Computed values

1. orthorhombic TaNbAsP (Imm2, No. 44), pressure: 2.5 GPa: LAK mean density of states in a window of roughly ±0.2 eV centred on E_F 0.147 states/eV per atom
2. trigonal ZrSiC2 (P3m1, No. 156): DFT-r2SCAN orientationally averaged effective hole mass (harmonic average) 0.808 m0
3. B2 AgGd (Pm-3m, No. 221): SevenNet-0 (machine-learned potential) average volume per atom 25.0 Å³ per atom [experiment: volume 24.51 Å³/atom (diffraction)]
4. orthorhombic Sn4SSe2Te (Pmmm, No. 47): DFT (LDA) average volume per atom 26.1 Å³ per atom
5. trigonal ordered CdS0.5Se0.5 (P3m1, No. 156), (0001)-plane biaxial strain: +2.25%, cell clamped out of plane: Stillinger-Weber (force field) strain-induced change in total energy 11.29 meV/atom, average in-plane stress (σ_xx + σ_yy)/2 (tensile > 0) 2.948 GPa
6. La2CrMnS6 (Fm-3m): MACE-MPA-0 (machine-learned potential) average volume per atom 20.7 Å³ per atom
7. trigonal MgZn2O3 (P3m1, No. 156): optB86b-vdW CBM effective mass 0.23 m0
8. AgPtAu2 (P-6m2): DFT (LDA) average volume per atom 16.0 Å³ per atom